DFT results

Calculations on orthorhombic GeC2O6 (space group No. 21) with GGA-PBEsol yield a m_e* of 0.77 m₀.
With MACE-MPA-0 (machine-learned potential), we obtain for orthorhombic LaLuZr2O7 (space group No. 74) a formation enthalpy of -3.60 eV atom⁻¹.
Calculations on ZrWC2 (space group P4/mmm) with GGA-PBEsol yield a lowest Γ-point phonon frequency excluding acoustic modes (imaginary reported as negative) of 167.8 cm⁻¹.
With PBE+D3(BJ)+SOC, we obtain for CsI (space group Fm-3m) (+3% biaxial strain in the (001) plane, other dimensions held) a m_e* of 0.34 m₀. In experiments on unstrained CsI (CsCl type, Pm-3m), the electron mass is 0.96 m_e (polaron mass).
With GGA-PBEsol, we obtain for rhombohedral antimony (space group No. 166) (pressure: 0.5 GPa) (remark: doubtful: the k-mesh, or the interpolation on it, may be too coarse) a DOS near E_F (about ±0.2 eV) of 0.078 states/eV per atom.
With PBEsol+D3(BJ)-ATM, we obtain for tetragonal ordered InP0.5As0.5 (space group No. 115) a cell volume per atom of 26.0 Å3/atom.
Calculations on monoclinic Ta3VO10 (space group No. 6) with SevenNet-0 (machine-learned potential) yield a cell volume per atom of 13.8 Å3/atom.
Calculations on tetragonal ordered W0.5Mo0.5O3 (space group No. 99) with r²SCAN (remark: doubtful) yield a m_e* of 0.26 m₀.
With r²SCAN+SOC, we obtain for an ultrathin sheet of zirconium disulfide (ZrS2) an average in-plane Young's modulus Y_2D of 78.86 N/m.
With r²SCAN, we obtain for trigonal zinc phosphide (Zn3P2) (space group No. 164) a formation enthalpy of -0.13 eV atom⁻¹. As measured, Zn3P2 (P42/nmc) has a formation enthalpy of -159.1 kJ/mol (298 K).
With MS2, we obtain for a sheet of Bi5SbSeTe8 (+1% biaxial strain in its plane) a directionally averaged hole effective mass (harmonic mean) of 0.595 m₀, a strain energy per atom of 1.422 meV per atom and a mean in-plane stress (σ_xx + σ_yy)/2 (negative in compression) of 0.717 N/m.
With GGA-PBE, we obtain for ZrGeSi (space group C2/c) (-3.6% uniaxial strain along [001]) a DOS near E_F (about ±0.2 eV) of 0.310 states/eV per atom.
With HSE, we obtain for CaCd2P2 (space group P-3m1) (at 1.5 GPa) a calculated electronic band gap of 1.74 eV. When CaCd2P2 (P-3m1) at ambient pressure is measured, the band gap is 1.58 eV (powder, photoluminescence).
With EAM (force field), we obtain for PdAg2 (space group Immm) (at 3 GPa) a cell volume per atom of 15.7 Å3/atom.
With HSE06@PBE, we obtain for rhombohedral HgZnSSe (space group No. 160) a calculated min. direct gap of 1.220 eV.
Calculations on orthorhombic Sr2GaMnO5F (space group No. 47) (+1.5% shear deformation between [100] and [001]) with r²SCAN (remark: not the ground state) yield a maximum site-projected spin moment of 2.444 μB.
Calculations on hexagonal CaCdAl (space group No. 189) with MACE-MPA-0 (machine-learned potential) yield a G_H of 25.30 GPa, a Hill-averaged Young's modulus of 62.72 GPa, a C11 of 69.58 GPa, a C12 of 17.64 GPa, a C13 of 32.38 GPa and a C33 of 57.66 GPa.
Calculations on rhombohedral Zr5CN4 (space group No. 166) with GGA-PBEsol yield a DOS near E_F (about ±0.2 eV) of 0.302 states/eV per atom.
With PBE+D3(BJ), we obtain for rhombohedral Ga7PAs6 (space group No. 160) ((0001) plane strained biaxially by -1.2%) a m_e* of 0.03 m₀.
Calculations on triclinic Y2Ga2AlInN6 (space group No. 1) (ordered P1 structure with 43% unlike-atom pairs) with HSE06+D3(BJ)-ATM (remark: doubtful: it includes the strain energy of another functional's geometry) yield an energy difference ΔE with respect to the P1 arrangement having 71% dissimilar-atom pairs of 0.679 meV per atom.
With r²SCAN+rVV10, we obtain for rhombohedral CdSiSeTe2 (space group No. 160) ((0001) plane strained biaxially by -3.6%) (remark: doubtful: the k-mesh, or the interpolation on it, may be too coarse) a DOS near E_F (about ±0.2 eV) of 0.407 states/eV per atom.
With GGA-PBE, we obtain for orthorhombic Cd4SSeTe2 (space group No. 25) a crystallographic density D_x of 6.623 g/cm³, an average nearest-neighbor distance of 2.839 Å, a lattice parameter along the a axis of 4.095 Å, a cell parameter along the b axis of 5.920 Å, a cell length c of 8.438 Å and a ⟨d⟩ from the Cd site to its 6 NNs of 2.951 Å.
Calculations on SbO2 (space group P42/mnm) with SCAN (remark: doubtful: it includes the strain energy of another functional's geometry) yield an energy difference ΔE with respect to the C2/c phase of 270.2 meV per atom.
With GGA-PBEsol, we obtain for orthorhombic AlGa2PAs2 (space group No. 44) a formation enthalpy of -0.39 eV atom⁻¹.